Computed values

C5H5BO4 [P21/c, #14], +2.4% biaxial strain parallel to (001) by r2SCAN+D3(BJ) → unit-cell edge length a 3.699 angstrom, unit cell dimension b 14.53 angstrom, unit-cell edge length c 11.05 angstrom, ρ_calc 1.575 g/cc, mean nearest-neighbour (NN) spacing 1.142 angstrom, d_min(B–first shell) 1.356 angstrom; vs expt.: C5H5BO4 (P21/c): a = 3.66, b = 14.252, c = 11.447 Å (100 K, on the paper's own axes)